Measurements on ZnGa2Se4 (defect stannite, I-42m) find a bulk modulus of 47 GPa (powder, 300 K, high-pressure X-ray diffraction). We ran r2SCAN on defect chalcopyrite ZnGa2Se4 [I-4] and found that its bulk modulus is 44 GPa.
We ran r2SCAN on SrRu2As2 [I4/mmm] and found that its bulk modulus is 84 GPa.
When Ir1 La1 Si1 [P2₁3] is calculated with r2SCAN, the bulk modulus is 118 GPa.
When Cl4 I1 Li5 [R3̄m] is calculated with r2SCAN, the bulk modulus is 30 GPa.
When B1 Hf5 N4 [I4/m] is calculated with r²SCAN+rVV10, the bulk modulus is 260 GPa.
When Nd1 Pd2 Si4 Th2 [C2/m] is calculated with r2SCAN, the bulk modulus is 120 GPa.
When beta-NaFeO2-type zinc germanium nitride is calculated with r2SCAN, the bulk modulus is 186 GPa.
We ran r2SCAN on Mo1 Rh5 Ti6 [Cmmm] and found that its bulk modulus is 204 GPa.